With PBEsol with ACBN0's U's, we obtain for Sn2P2Se6 [P21/c, monoclinic] (at the r2SCAN+rVV10 geometry) a calculated E_g of 1.48 eV. Experimentally, it has a band gap of 1.73 eV (single crystal).
With r2SCAN0, we obtain for K2EuGeSe5 [P21/c] (on the r2SCAN+rVV10 structure) a calculated E_g of 2.62 eV. In experiments on it, the band gap is 1.84 eV (monoclinic).
Calculations on Ba5In4Te4S7 [Imm2, orthorhombic] (at the r2SCAN+rVV10 geometry) with G₀W₀@HSE06 yield a calculated E_g of 2.69 eV. Experiment gives it a band gap of 2.13 eV (optical absorption edge).
Calculations on AgGaTe2 [I-42d, tetragonal] with HSE06+D3 yield a calculated E_g of 1.38 eV. Experiment gives it a band gap of 1.32 eV.
With PBE0, we obtain for Fe2BP3O12 [P63/m] (on the r2SCAN+U structure) a calculated E_g of 4.89 eV.
With G₀W₀@HSE06, we obtain for Tl2CdSnSe4 [I-42m, tetragonal] (at the r2SCAN+rVV10 geometry) a calculated E_g of 1.65 eV. In experiments on it, the band gap is 1.39 eV (optical).
Calculations on K3B6O10Cl [R3m, rhombohedral] (at the r2SCAN geometry) with CAM-B3LYP yield a calculated E_g of 9.94 eV.
With r2SCAN+rVV10, corrected for spin-orbit coupling, we obtain for Cs2HfF6 [P-3m1, trigonal] a calculated E_g of 8.16 eV.
Calculations on delafossite CuFeO2 with DFT (r2SCAN) yield a calculated E_g of 0.64 eV. Experimentally, it has a band gap of 1.5 eV (delafossite).
Calculations on YbB6 [Pm-3m, cubic] with HSE06+D3 yield a calculated E_g of 0.00 eV. In experiments on it, the band gap is 0.3 eV (approximate, B 2p to Yb 5d).
Calculations on K2SO4 [Pnma] with RPBE yield a calculated E_g of 4.97 eV.
With r2SCAN0, we obtain for cubic EuF2 a calculated E_g of 3.37 eV.
With BLYP, we obtain for double perovskite Ca3WO6 a calculated E_g of 3.11 eV. In the lab, it shows a band gap of 3.6 eV (powder, diffuse reflectance).
With hybrid DFT (HSE06), we obtain for C [Fd-3m] (on the r2SCAN structure) a calculated E_g of 5.30 eV. Measurements on it find a band gap of 5.48 eV (diamond, 0 K).
Calculations on yellow InCl with PBE+D3 yield a calculated E_g of 2.06 eV.
Calculations on K2Au2SnS4 [P-1, triclinic] with HSE06+D3 yield a calculated E_g of 2.74 eV. Experiment gives it a band gap of 2.75 eV (triclinic).
With rev-vdW-DF2, we obtain for β-GaS [P63/mmc, hexagonal] a calculated E_g of 1.49 eV. Experiment gives it a band gap of 2.5 eV.
With HSEsol, we obtain for perovskite YFeO3 a calculated E_g of 3.53 eV. Experiment gives it a band gap of 2.58 eV (indirect, n-type).
Calculations on hexagonal Ce2O3 with vdW-DF3-opt2 yield a calculated E_g of 0.00 eV. Experiment gives it a band gap of 2.4 eV (optical measurement).
Calculations on Sr2YNbO6 [P21/c, monoclinic] with r2SCAN+rVV10 yield a calculated E_g of 3.85 eV. Measurements on Sr2YNbO6 (P21/c) find a band gap of 3.9 eV (powder, diffuse reflectance).
With HSEsol, we obtain for NaInSe2 [R-3m] a calculated E_g of 1.83 eV.
Calculations on orthorhombic LaFeO3 [Pnma] with r2SCAN+U yield a calculated E_g of 2.69 eV.
With HISS, we obtain for Sm4GaSbS9 [Aea2, orthorhombic] (at the r2SCAN geometry) (remark: 4f levels left out) a calculated E_g of 3.49 eV. In experiments on it, the band gap is 2.23 eV (orthorhombic).
With r2SCAN0, we obtain for T′-Nd2CuO4 (geometry optimized at the r²SCAN+U level) (remark: 4f levels left out) a calculated E_g of 3.85 eV.
With r2SCANh, we obtain for rhombohedral TiF3 [R-3c] a calculated E_g of 1.70 eV.
Calculations on ZrCl4 [P2/c, monoclinic] with DFT (r2SCAN) yield a calculated E_g of 4.07 eV.
With B3LYP, we obtain for CsSnI3 [Pnma, orthorhombic] (at the r2SCAN+rVV10 geometry) (remark: it relaxed far from the starting structure) a calculated E_g of 1.59 eV.
Calculations on KClO4 [Pnma, orthorhombic] with HSEsol yield a calculated E_g of 8.12 eV. Measurements on it find a band gap of 6.0 eV (approximate value).
Calculations on BaB6 [Pm-3m] with rev-vdW-DF2 yield a calculated E_g of 0.00 eV.
Calculations on chalcopyrite MgSiP2 (at the r2SCAN geometry) with evGW0 yield a calculated E_g of 2.43 eV. As measured, it has a band gap of 2.34 eV (chalcopyrite, UV-vis-NIR transmittance).
With r2SCANh, we obtain for 1T-SnSe2 a calculated E_g of 1.49 eV. In the lab, it shows a band gap of 1.0 eV (1T layered hexagonal (trigonal), optical absorption).
Calculations on NaCeP2Se6 [P21/c, monoclinic] with HSE06+D3 yield a calculated E_g of 2.90 eV.